Computed values

Compound  Symmetry  Case  Method  Remark  Result  experimental value
Mg8Se16Si3Ti  Pm  -  evGW0@r²SCAN  -  calculated lowest direct band-gap energy E_dir 3.629 eV  -
Cd4Mg3Se7  R3m  -  HSE06  -  calculated lowest direct band-gap energy E_dir 1.884 eV; hole effective mass (harmonic mean over directions) 0.425 m_e  -
MgPb2SSe2  Cmc21  -  r²SCANh  -  calculated lowest direct band-gap energy E_dir 1.843 eV  -
ordered Zn0.5Cd0.5GePAs  C2  +3% [010]/[100] shear strain  HSE06  -  calculated lowest direct band-gap energy E_dir 1.205 eV; hole effective mass (harmonic mean over directions) 0.181 m_e; total energy per atom referenced to zero strain 3.486 meV atom⁻¹; shear stress 1.647 GPa  -
C8H18N2Te4  C2/m  +1.5% biaxial strain in the (100) plane  HSE12  -  calculated lowest direct band-gap energy E_dir 2.118 eV; hole effective mass (harmonic mean over directions) 1.014 m_e  -
B3GaN4  Imm2  pressurized to 2 GPa  r²SCAN+D3(BJ)  -  calculated lowest direct band-gap energy E_dir 2.496 eV  -
wurtzite ZnTe  P63mc  +3% biaxial strain in the (11-20) plane, other dimensions held  TASK  -  calculated lowest direct band-gap energy E_dir 2.159 eV  ZnTe (P63mc): band gap = 2.3 eV (nanostructure, micro-photoluminescence of single nanowires at room temperature)
SSe5SnZr2  Cm  ε_biax = +1.6% in the (001) plane  HSE06+D3(BJ)  -  calculated lowest direct band-gap energy E_dir 0.903 eV  -
Ag2MgO4Si  I-4  -  TASK  -  calculated lowest direct band-gap energy E_dir 2.322 eV  -
CO6Si2  C2  ε_biax = +1.5% in the (001) plane  GW (G0W0 from PBEsol)  -  calculated lowest direct band-gap energy E_dir 9.224 eV  -
AgAs2AuK2Rb2  Pm  at the lattice parameters of Rb2K2AgAuP2  HSE06  -  calculated lowest direct band-gap energy E_dir 1.748 eV  -
K2InGaSb2  Cm  -  HSE06  -  calculated lowest direct band-gap energy E_dir 0.661 eV; GH 9.93 GPa; Young's modulus E in the Hill approximation 25.97 GPa; Poisson's ratio (Voigt–Reuss–Hill average) 0.308; longitudinal wave velocity of the polycrystalline aggregate 2.975 km s⁻¹; S-wave velocity of the polycrystalline material 1.568 km s⁻¹  -
K4Au2PBi  Amm2  +2% uniaxial strain along [100]  LDA  -  calculated lowest direct band-gap energy E_dir 0.875 eV  -
Cd5Mg2Te7  R3m  -2.4% uniaxial strain along [0001]  M05-2X  -  calculated lowest direct band-gap energy E_dir 4.041 eV  -
AgAlS4Sn  C2  -  HSEsol  -  calculated lowest direct band-gap energy E_dir 1.965 eV  -
orpiment (As2S3)  -  uniaxial strain ∥ [001]: -1.2%  GW (G0W0 from HSE06)  -  calculated lowest direct band-gap energy E_dir 3.305 eV  unstrained As2S3 (phase not stated): smallest direct gap = 2.9 eV (single crystal, 10 K, strong direct-transition edge, optical absorption)
CaCdO6SeZn  R3  -  HSE06  doubtful: the cells may differ in a second way, such as a distortion that only some of them made, so their differences needn't come from the stated change  calculated lowest direct band-gap energy E_dir 3.506 eV  -
CO2  Pa-3  uniaxial strain ∥ [110]: +3%  rev-vdW-DF2  -  calculated lowest direct band-gap energy E_dir 6.583 eV  -
Ge2InScTe5  P3m1  -  r²SCAN+rVV10  doubtful: the gap is so narrow that the bands may be crossed or inverted  calculated lowest direct band-gap energy E_dir 0.790 eV  -
Ga2In4Se3Te3  P3m1  under biaxial strain of +2.4% in the (0001) plane, other dimensions fixed  HSE06+D3  -  calculated lowest direct band-gap energy E_dir 0.640 eV; total energy per atom referenced to zero strain 9.035 meV atom⁻¹; direction-averaged in-plane stress σip (positive for tension) 1.878 GPa  -
ordered BiSbS1.5Te1.5  P2/m  -  HSE06+D3(BJ)  -  calculated lowest direct band-gap energy E_dir 0.393 eV  -
AsBeNa  P6_3/mmc  ε_biax = -1% in the (10-10) plane  PBEsol  -  calculated lowest direct band-gap energy E_dir 1.416 eV  -
KLiMoO4  I-4  on the lattice of KLiCrO4  HSE03  -  calculated lowest direct band-gap energy E_dir 6.039 eV  -
C20H18F2N2O4  P-1  at 1 GPa  rev-vdW-DF2  -  calculated lowest direct band-gap energy E_dir 1.233 eV  -
Xe  P63/mmc  at 1.5 GPa  HSE06+D3  -  calculated lowest direct band-gap energy E_dir 7.498 eV; GH 3.61 GPa; Young's modulus E in the Hill approximation 9.57 GPa; second-order elastic constant C11 14.35 GPa; second-order elastic constant C12 7.75 GPa; second-order elastic constant C13 5.22 GPa  Xe (solid, Fm-3m) at ambient pressure: band gap = 9.28 eV (exciton absorption spectrum)
ordered AlP0.5As0.5  Pmn2_1  uniaxial strain ∥ [010]: -2.4%  evGW0@r²SCAN  -  calculated lowest direct band-gap energy E_dir 2.380 eV  -
BaCu2O2  I4_1/amd  uniaxial ε_[100] = +2%, ε⊥ = 0  LDA  -  calculated lowest direct band-gap energy E_dir 1.320 eV  -
Br4Cd2I4PbSn  P-1  ε_biax = +1.5% in the (100) plane  LDA  -  calculated lowest direct band-gap energy E_dir 2.295 eV  -
C10H22MgN4O16P4  P-1  -  rVV10  -  calculated lowest direct band-gap energy E_dir 4.185 eV  -
Sc2Se3  Fddd  uniaxial strain ∥ [001]: +3%  HSE06  -  calculated lowest direct band-gap energy E_dir 1.440 eV  unstrained Sc2Se3 (Fddd): band gap = 2.13 eV
MgO3Si post-perovskite  -  uniaxial ε_[100] = +2.4%, ε⊥ = 0  HSE06  -  calculated lowest direct band-gap energy E_dir 6.680 eV; total energy per atom referenced to zero strain 8.444 meV atom⁻¹; uniaxial stress (+ tensile, − compressive) 14.01 GPa  unstrained MgO3Si (enstatite, Pbca): band gap = 8.8 eV (300 K, normal-incidence specular reflectance)
ordered Y3Sc0.5In0.5N4  C2/m  ε_biax = +2% in the (001) plane  r2SCAN  -  calculated lowest direct band-gap energy E_dir 1.044 eV  -